First-principles data

Crystal, Space group, System, measured, Theory, Remark, Result
Hf2TiS3Se3, "Cm, monoclinic", -, -, r²SCAN+D3(BJ), -, formation energy from the elements -1.63 eV atom⁻¹
AlInN2, Cm, "P substituting for N (site 3 of 4), 1 in 16", -, DFT-PBEsol, -, ΔE_sub 2.10 eV
HfMoN2(11-20) surface, "P-6m2, hexagonal", 6.0 Å film, -, DFT-PBE, -, D(E) averaged from about 0.2 eV below to about 0.2 eV above EF 0.893 states/eV per atom
Ru2GeSi, "P4/mmm, tetragonal", -, -, rVV10, doubtful, ⟨vF⟩ 7.923 10⁵ m/s
PdS2 (palladium disulfide), "Pbca, orthorhombic", -, formation enthalpy -19.4 kcal/mol (298 K), PET-OMAD-S (machine-learned potential), -, formation energy from the elements -0.34 eV atom⁻¹
Sc2Ge2Te5, "P-3m1, trigonal", "neutral v_Te (next to 3 Ge and 3 Sc), 36-atom cell, from the pure elements", -, rev-vdW-DF2, -, formation enthalpy 2.49 eV
Tl2CdGeTe4, "I-42m, tetragonal", -, "volume 31.08 Å³/atom (175 K, diffraction)", DFT-PBEsol, -, cell volume per atom 30.4 Å3/atom
rhombohedral ZIS, "R3m, rhombohedral", -, -, PBE+D3(BJ), -, directional harmonic mean hole mass ⟨1/mh*⟩⁻¹ 0.284 m0
WMoS4, C2/m, "sheet, 1 layer", -, r²SCAN+rVV10, -, conduction band minimum below the vacuum level 4.10 eV
Mg2GeSiN4, "Pc, monoclinic", -, -, HSE06@PBE, -, computed widest band gap in the vicinity of the Fermi level 4.976 eV; computed HOMO-LUMO gap 4.976 eV
MoFeB, "P-62m, hexagonal", -, -, DFT-PBEsol, -, total magnetic moment per atom 0.41 μB per atom
LiRhAl2, "Fm-3m, cubic", "Cd_Al, 1 in 16", -, vdW-DF-cx, -, D(E) averaged from about 0.4 eV below to about 0.4 eV above EF 0.372 states/eV per atom
BiSbSTe2, "R3m, rhombohedral", "2D slab, 1 layer", -, PBE+D3(BJ), -, formation energy from the elements -0.14 eV atom⁻¹
NaLiAsPN4, "I-4, tetragonal", "neutral v_Li, 32-atom cell", -, DFT-PBE, -, total spin moment per cell 0.938 Bohr magnetons; highest spin moment of any atom 0.111 Bohr magnetons
CuPt-ordered InGaSb2, R3m, "(11-20) surface, 6.7 Å film", -, DFT-PBEsol, -, mean distance to the closest neighbouring atom 2.693 angstrom; vertical distance between the film's topmost and bottommost nuclei 5.164 angstrom; minimum nearest-neighbour distance 2.634 angstrom
cubic cesium lithium molybdate, -, "Mg_Li, 1 in 4", -, revPBE, doubtful, total spin moment per cell 0.982 Bohr magnetons